First-principles data

At the PBEsol level, LuAlO3 (LuAP) (R-3c, rhombohedral) (remark: doubtful) shows an energy of formation of -3.46 eV/atom.

According to PBE, MoOS (P4/nmm) (remark: doubtful: it includes the strain energy of another functional's geometry) has an energy of formation of -0.80 eV/atom.

According to LDA, rutile vanadium dioxide (remark: doubtful: it includes the strain energy of another functional's geometry) has an energy of formation of -2.77 eV/atom. In experiments on it, the formation enthalpy is -713 kJ/mol (tetragonal).

According to PET-MAD-S 1.6+D3(BJ) (machine-learned potential), Al3GaP2As2 (Fmm2, orthorhombic) has an energy of formation of -0.61 eV/atom.

According to r²SCAN+SOC, NaBaP (P-62m, hexagonal) has an energy of formation of -0.98 eV/atom.

According to TPSS, BiNbO4 (bismuth niobate) (Pmn2_1, orthorhombic) (remark: doubtful: it includes the strain energy of another functional's geometry) has an energy of formation of -1.88 eV/atom.

According to r2SCAN, InGaS3 (Cc, monoclinic) has an energy of formation of -0.77 eV/atom.

According to MACE-MPA-0+D3(BJ) (machine-learned potential), rhombohedral cadmium titanate has an energy of formation of -2.46 eV/atom. Experiment gives it a formation enthalpy of -1231 kJ/mol (298 K, Barin's thermochemical tables).

According to PBEsol, monoclinic cobalt diarsenide has an energy of formation of -0.39 eV/atom. When CoAs2 (P21/c) is measured, the formation enthalpy is -92.1 kJ/mol.

At the LDA level, Y3BiSe4 (Pm-3m, cubic) (remark: doubtful: it includes the strain energy of another functional's geometry) shows an energy of formation of -1.38 eV/atom.

At the rev-vdW-DF2 level, a two-dimensional crystal of CrSeTe (P3m1, trigonal) (layer number N = 1) shows an energy of formation of -0.20 eV/atom.

At the r2SCAN level, tetragonal strontium molybdate shows an energy of formation of -2.77 eV/atom. When it is measured, the formation enthalpy is -371.3 kcal/mol (298 K).